Calculated properties

According to WC, In2PSb in R3m (remark: doubtful: it includes the strain energy of another functional's geometry) has a formation energy of -0.08 eV/atom. According to GFN1-xTB (tight binding), HfZr3S8 in P1 has a hole mass (harmonic mean over directions) of 0.708 m_e. At the DFT (r2SCAN) level, Si4GeSn3 in Cm (biaxially strained by +1.2% in the (001) plane) shows a volume of 26.0 Å³/atom. According to DFT (PBEsol), NaSn2 in Fd-3m has a volume of 29.1 Å³/atom. Experimentally, NaSn2 (C2/m) has a volume of 28.91 Å³/atom (150 K, diffraction). At the DFT (PBEsol) level, PtCoSi2 in Pmc2_1 shows a density of states within about 0.2 eV of the Fermi level of 0.228 states/eV per atom. At the DFT (PBEsol) level, MnFe6Pt in P4/mmm (+0.5% uniaxial strain along [110]) shows a calculated band gap of 0.00 eV. At the DFT (PBEsol) level, rock-salt ZrN shows a volume of 11.8 Å³/atom. Experimentally, it has a volume of 11.99 Å³/atom (diffraction). According to PET-OMAD-S (machine-learned potential), a sheet of GeBi2Se2Te2 (+2% uniaxial strain in its plane, at right angles to a shortest lattice vector) has an energy relative to the unstrained cell of 1.499 meV/atom and a uniaxial stress, positive in tension of 1.101 N/m. At the hybrid DFT (HSE06) level, a 2D form of Ge2SSe shows a calculated band gap of 1.51 eV. At the HSEsol level, ThO2 in Fm-3m (+3.6% shear strain between [001] and [110]) shows a calculated smallest direct gap of 6.139 eV. As measured, unstrained ThO2 (Fm-3m) has a band gap of 5.75 eV. At the DFT (PBE) level, Cd7S6Se in R3m (-1% biaxial strain in the (0001) plane) shows an electron effective mass of 0.11 m_e. At the PET-OMat-S (machine-learned potential) level, WNbIr2Co4 in Amm2 (remark: without LO-TO splitting) shows a highest zone-center phonon of 264 cm-1.